Task: estimate the PET-MAD-S 1.6 (machine-learned potential) result for Ta5TiN6 (Imm2).
Answer: formation energy per atom -1.38 eV per atom

Task: estimate the GGA-PBEsol result for Ta3NbMo2 (P4/mmm).
Answer: mean atomic volume 16.7 Å³ per atom

Task: estimate the LDA+U result for Mg2CdZnTe4 (P-4m2) ((110)-plane biaxial strain: +3%).
Answer: strain energy 7.184 meV atom⁻¹ and direction-averaged in-plane stress σip (positive for tension) 1.199 GPa

Q: What does rev-vdW-DF2 give for RhPt2Sn (P4/mmm) (-2.4% uniaxial strain along [110])?
A: The DOS near EF (about ±0.2 eV) is 0.636 states/eV per atom and the Fermi velocity averaged over the Fermi surface is 3.004 10⁵ m/s.

Task: estimate the PET-MAD-S 1.6+D3(BJ) (machine-learned potential) result for PoTeSe4 (P2/m) (+1.8% shear strain between [100] and [010]).
Answer: softest optical mode frequency at q = 0 (negative if unstable) 19.79 cm^-1

Q: What does PET-OMat-S (machine-learned potential) give for L21 FeCo2Ga ((001)-plane biaxial strain: +0.8%)?
A: The mean atomic volume is 11.8 Å³ per atom.
In the lab, unstrained FeCo2Ga (Fm-3m) shows a volume of 11.80 Å³/atom (diffraction).

Task: estimate the GGA-PBEsol result for In4P2AsSb (P3m1) (pressurized to 4 GPa).
Answer: mean atomic volume 26.6 Å³ per atom

Task: estimate the r²SCAN result for Cd6S2Te3Se (P1).
Answer: mean atomic volume 30.6 Å³ per atom

Q: What does r²SCAN give for ordered Ta0.5Nb0.5Mo (P4/mmm)?
A: The lattice parameter along the a axis is 3.217 Å, the c is 6.436 Å, the ρ_calc is 11.61 g/cm³, the average nearest-neighbor distance is 2.785 Å and the minimum distance from Mo to any other atom is 2.785 Å.

Task: estimate the HSE12s result for Sr2Cr2OSe2F2 (I4/mmm) (pressurized to 12 GPa).
Answer: highest spin moment of any atom 3.633 μ_B

Task: estimate the HSE result for ScV3Ru4 (P4/mmm) (remark: doubtful: the cells may be in different spin or electronic states, so their differences needn't come from the stated change).
Answer: formation energy per atom -0.47 eV per atom

Task: estimate the HSE result for BiInSe2 (R3m).
Answer: theoretical smallest direct gap 0.801 eV

Task: estimate the optPBE-vdW result for CdCl2-type MgCl2 (shear strain of +1.8% between the [1-100] and [11-20] directions).
Answer: theoretical smallest direct gap 5.476 eV
In experiments on unstrained MgCl2 (R-3m), the band gap is 9.2 eV.

Q: What does HSE give for CdPb4SSe4 (I-4m2) (remark: doubtful)?
A: The mh* (harmonic average over directions) is 0.666 mₑ.

Task: estimate the r²SCAN+SOC result for L12 Ni3Pd.
Answer: DOS near EF (about ±0.2 eV) 1.314 states/eV per atom, highest spin moment of any atom 0.832 μ_B and max. abs. orbital moment on a single atom 0.060 μ_B

Q: What does MS-B86bl give for Ta (Im-3m) (-1.5% biaxial strain in the (111) plane, other dimensions held)?
A: The basal-plane ρλ is 4.020 10⁻¹⁶ Ω m², the ρ × λ parallel to the c axis is 3.969 10⁻¹⁶ Ω m², the strain energy is 11.47 meV atom⁻¹ and the direction-averaged in-plane stress σip (positive for tension) is -7.054 GPa.